BeCaO2 (I-42d) was studied in r²SCAN, where its calculated energy gap equals 5.43 eV.
Within DD-r2SCANH, orthorhombic K2PdH3Cl (#38) is found to have a calculated lowest direct bandgap of 5.058 eV and a median of the optical transition energies of 10.58 eV.
Rh4Pd5 (I4/mmm) was studied in PBEsol, where its ΔH_f equals 0.09 eV atom⁻¹.
cubic Kr (#225) (1.5 GPa) was studied in HSE06+D3, where its mean atomic volume equals 39.9 Å3/atom.
orthorhombic CsNa2Bi (#59) was studied in PET-MAD-S 1.6 (machine-learned potential), where its ΔH_f equals -0.51 eV atom⁻¹.
monoclinic NaAuTe2 (#12) was studied in PBEsol, where its mean atomic volume equals 31.3 Å3/atom.
triclinic C6H5FN2 (#2) (1.5 GPa) was studied in r2SCAN+D3(BJ), where its mean atomic volume equals 9.1 Å3/atom.
Within PBEsol, rhombohedral InTlCl6 (#148) is found to have a mean atomic volume of 25.1 Å3/atom.
Within r²SCAN, monoclinic Y2Pd6Al (#12) is found to have a mean atomic volume of 17.9 Å3/atom.
orthorhombic InTaO4 (#63) (-1.6% (001) biaxial strain) was studied in M06-SX, where its calculated lowest direct bandgap equals 5.505 eV.
hexagonal CaNiO3 (#186) was studied in r²SCAN, where its mean atomic volume equals 11.2 Å3/atom.
Within PBEsol, orthorhombic AlAsO4 (#20) is found to have a mean atomic volume of 15.5 Å3/atom. Experiment gives AlAsO4 (P3121) a volume of 13.61 Å³/atom (173 K, diffraction).
V5Se2 (I4/mmm) was studied in r2SCAN+D3(BJ), where its cell parameter a equals 3.108 Å, its c lattice constant equals 21.96 Å, its ρ_calc equals 6.458 g/cc, its mean NN distance equals 2.546 Å, its min. Se–1NN distance equals 2.497 Å and its maximum distance from Se to its first-shell neighbors equals 2.628 Å.
Within AM05, epsilon1-Cu3Ge is found to have a mean atomic volume of 12.1 Å3/atom.
Fe3PtNi4 (Pmmm) (-1% uniaxial strain along [100]) was studied in PBEsol, where its cell parameter a equals 2.529 Å, its cell length b equals 5.037 Å, its c lattice constant equals 7.145 Å, its ρ_calc equals 10.90 g/cc, its mean NN distance equals 2.487 Å and its min. Ni–1NN distance equals 2.473 Å.
Within r²SCAN, orthorhombic NbPt (#51) (+3% shear deformation between [001] and [100]) is found to have a mean NN distance of 2.788 Å, a min. Pt–1NN distance of 2.788 Å and a maximum distance from Pt to its first-shell neighbors of 2.936 Å.